Computed values

Crystal	Symmetry	Case	Functional	Remark	Volume [Å³ per atom]	experiment
Ta$_{2}$MoC$_{3}$	C2/m	uniaxial strain ε = +1.5% along [001]	DFT-PBEsol	-	10.8	-
CdZn$_{5}$S$_{6}$	P3m1	-	PBE+D3	-	20.3	-
InNbC$_{2}$	P6$_{3}$mc	+1.2% (11$\bar{2}$0) biaxial strain	DFT-PBEsol	-	15.4	-
HfNb$_{3}$C$_{4}$	Pmmn	-	MACE-MPA-0 (machine-learned potential)	-	11.6	-
AgP$_{2}$	P2$_{1}$/c	-	PET-MAD-S 1.6 (machine-learned potential)	-	19.0	volume = 18.76 Å³/atom (diffraction)
Fe$_{3}$SO$_{6}$	R3	under an applied pressure of 15 GPa	DFT-PBEsol	-	9.6	-
W2GeSiO8	Imm2	-	revTPSS	-	10.0	-
BaCaW$_{2}$O$_{8}$	I$\bar{4}$	under an applied pressure of 5 GPa	DFT (r2SCAN)	-	14.1	-
SiO$_{2}$	I4$_{1}$/amd	-	WC	-	8.7	SiO2 (P3221): volume = 12.55 Å³/atom (diffraction)
NaEuZn2	P4/mmm	-	SevenNet-l3i5 (machine-learned potential)	not the ground state	25.3	-
rock-salt ScN	Fm$\bar{3}$m	-	DFT (LDA)	-	10.8	volume = 11.46 Å³/atom (diffraction)
Mg4Cd3O7	R-3m	-	DFT-PBE	-	11.3	-
ScVBr6	P-31m	-1% uniaxial strain along [1-100]	rVV10	-	29.3	-
K$_{3}$TaO$_{8}$	I$\bar{4}$2m	-	DFT-PBEsol	-	15.0	-
TaVSe$_{5}$	I4mm	under an applied pressure of 2 GPa	SevenNet-0 (machine-learned potential)	-	36.4	-
B2 LiMg	Pm-3m	at 6 GPa	MEAM (force field)	-	16.2	-
LaAlPb	I4$_{1}$md	-	revTPSS	-	27.6	-
Sn$_{2}$GeSi	P$\bar{4}$m2	uniaxial strain ε = +0.5% along [110]	PET-OMAD-S (machine-learned potential)	-	27.8	-
AlSc$_{4}$N$_{5}$	R$\bar{3}$m	+2% (0001) biaxial strain	PET-OMat-S (machine-learned potential)	-	11.3	-
SnCdTe$_{2}$	R$\bar{3}$m	-	PET-MAD-S 1.6 (machine-learned potential)	-	30.2	-
Al4N3P	P3m1	-	PBE+D3	-	12.6	-
Si2CGe	P3m1	-0.75% uniaxial strain along [0001]	GFN1-xTB (tight binding)	-	16.5	-
BiScAl$_{2}$O$_{6}$	I$\bar{4}$2m	under an applied pressure of 8 GPa	DFT (LDA)	-	9.4	-
Al$_{4}$HfTiO$_{10}$	Amm2	-	DFT (r2SCAN)	-	10.6	-